DFT results

PET-OMat-S+D3(BJ) (machine-learned potential) predicts that a neutral missing phosphorus atom (next to 1 Al and 3 In) in In₂Al₂P₃As (Cm) (biaxially strained by +0.5% in the (001) plane (ordered-cell indices), supercell of 48 atoms, chemical potentials of the pure elements) has a formation energy of 2.5 eV.

DFT (PBEsol) predicts that MnFe₂ (P3̄m1) has a formation energy of 0.1 eV per atom.

r²SCAN+rVV10 predicts that the (100) surface of MgHg₄Te₅ (I4̄m2) (6.9 Å slab) (remark: doubtful: it includes the strain energy of another functional's geometry) has a specific surface energy of 0.3 J m⁻².

LAK predicts that SrCaIr₂O₆ (Amm2) (remark: doubtful) has an average volume per atom of 12 Å^3/atom.

rev-vdW-DF2 predicts that the (0001) surface of corundum-type gallium oxide (4.5 Å slab) has an IP of 6.3 eV.

HSE03 gives the (11-20) surface of LiAlS2 (P3m1) (11.3 Å film) a calculated electronic band gap of 3.2 eV.

rSCAN predicts that InGaNAs (Pmm2) has a DOS near EF (about ±0.4 eV) of 0.234 states/eV per atom.

DFT (PBEsol) gives substitutional tellurium on the bromine site in a sheet of titanium tribromide (TiBr₃) (16.7% Te substitution) a DOS near EF (about ±0.4 eV) of 0.389 states/eV per atom, a spin polarization near the Fermi level of 73.90 %, a cell spin magnetic moment of 1.021 μ_B and a maximum site-projected spin moment of 0.497 μ_B.

DFT (PBEsol) predicts that substitutional hafnium on the niobium site (site 1 of 4) in TaNb₂N₃ (Cm) (1-in-12 replacement) (remark: doubtful: it includes the strain energy of another functional's geometry) has a substitution energy of -0.4 eV.

DFT (r2SCAN) predicts that the (001) surface of scheelite hafnium germanate (10.6 Å slab) has an IP of 7.9 eV.

DFT (PBE) gives the (001) surface of rutile hafnium oxide (P4₂/mnm) (4.8 Å slab) an electron affinity (EA) of 2.2 eV. Experiment gives HfO2 (phase not stated) an electron affinity of 2.7 eV.

DFT (LDA) predicts that the (100) surface of D0a NbNi₃ (4.3 Å slab) has a DOS near EF (about ±0.2 eV) of 0.828 states/eV per atom.

MACE-MPA-0 (machine-learned potential) predicts that a neutral N vacancy (next to 1 Al and 5 Sc) in Sc3AlN4 (C2/m) (32-atom cell, from the pure elements) has a formation energy of 3.4 eV.

DFT (PBE) gives Co₂Cu (I4/mmm) a frequency of the lowest Γ-point optical mode (negative values denote imaginary frequencies) of 164.3 cm^-1.

PET-OMAD-S (machine-learned potential) predicts that substitutional zirconium on the hafnium site (14-fold site) in Hf₅Sb₄ (P6₃/mcm) (1-in-20 replacement) has a substitution energy of -0.4 eV.

DFT (r2SCAN) predicts that Y₃InN₄ (Pm3̄m) has a largest normal-mode wavenumber at the simulation cell's Brillouin-zone center of 447.8 cm^-1 and an enthalpy of mixing ΔH_mix from the Fm3̄m end members YN and InN of 27.35 meV per atom.

GLLB-SC predicts that MgZn2O3 (Cm) has a calculated widest band gap in the vicinity of the Fermi level of 3.456 eV and a calculated E_gap (HOMO-LUMO) of 3.456 eV. When MgZn2O3 (alloy, P63mc) is measured, the band gap is 3.99 eV (film, optical transmission).

DFT (r2SCAN) predicts that the (101̄1) surface of GST124 (GeSb₂Te₄) (R3̄m) (11.0 Å slab) (remark: doubtful) has a DOS near EF (about ±0.2 eV) of 0.178 states/eV per atom.

DFT (LDA) gives a sheet of Sb4S3Se3 (P2/m) (1 layer) an IP of 5.6 eV.

WC gives the (111) surface of Sn (Fm-3m) (8.4 Å film) a DOS near EF (about ±0.2 eV) of 0.589 states/eV per atom.

HSE06@PBE gives the (112̄0) surface of In₂GaP₃ (P3m1) (4.1 Å slab) an electron affinity (EA) of 3.4 eV.

DFT (PBEsol) gives the (112̄0) surface of MgCdS₂ (P3m1) (10.2 Å slab) a calculated electronic band gap of 2.4 eV.

DFT (r2SCAN) gives the (100) surface of AlGaN₂ (P4̄m2) (14.1 Å slab) a specific surface energy of 2.3 J m⁻².

RPBE predicts that the (001) surface of gamma-lithium aluminate (11.0 Å slab) (remark: doubtful: it includes the strain energy of another functional's geometry) has a specific surface energy of 1.7 J m⁻².